First-principles data

1. Fe4N (space group P-4m2): r²SCAN bulk modulus B0 156 GPa [measured: Fe4N (cubic, Pm-3m): bulk modulus 144.4 GPa (powder, 300 K, synchrotron XRD in diamond anvil cell)]
2. rhombohedral Hg4InAsSe4 (space group R3m): r²SCAN+rVV10 bulk modulus B0 54 GPa
3. monoclinic ScTi5N6 (space group C2/m): r²SCAN bulk modulus B0 281 GPa
4. monoclinic CeTiO4 (space group C2/c): r²SCAN bulk modulus B0 176 GPa
5. cubic rubidium niobate (RbNbO3) (space group Fd-3m): r²SCAN bulk modulus B0 135 GPa
6. CrSbO3 (space group Pnma): r²SCAN+U bulk modulus B0 172 GPa
7. monoclinic Fr5InTe4 (space group C2): r²SCAN+rVV10 bulk modulus B0 13 GPa
8. Y6Co13Cu5 (space group R-3m): r²SCAN bulk modulus B0 122 GPa
9. Ti3FeCo2N (space group Fd-3m): r²SCAN bulk modulus B0 197 GPa
10. tetragonal MgMo2O4 (space group I-4m2): r²SCAN bulk modulus B0 160 GPa
11. rhombohedral Rb6Ba4Ni5Ir5O30 (space group R-3m): r²SCAN bulk modulus B0 88 GPa
12. GaVO2 (space group R-3m): r²SCAN bulk modulus B0 120 GPa